beta-AlCuO$_{2}$, (010) plane strained biaxially by +3%, remaining dimensions unchanged
functional: GGA-PBEsol
remark: doubtful
directionally averaged hole effective mass (harmonic mean): 5.601 m_e
lab value: unstrained AlCuO2 (delafossite 3R, R-3m): hole mass 0.9 m_e (single crystal, in the basal plane, 300 K, ARPES)

rhombohedral strontium zirconium oxide SrZrO$_{2}$ (R3m)
functional: MACE-MPA-0 (machine-learned potential)
average volume per atom: 18.1 Å^3/atom

rhombohedral gallium aluminum sulfide GaAlS$_{3}$ (R$\bar{3}$)
functional: SevenNet-l3i5 (machine-learned potential)
remark: without LO-TO splitting
maximum zone-center phonon frequency (no LO-TO splitting): 377 cm-1

tetragonal La$_{4}$InSnPb$_{4}$ intermetallic (P4/m)
functional: AM05
remark: doubtful: it includes the strain energy of another functional's geometry
heat of formation: -0.54 eV/atom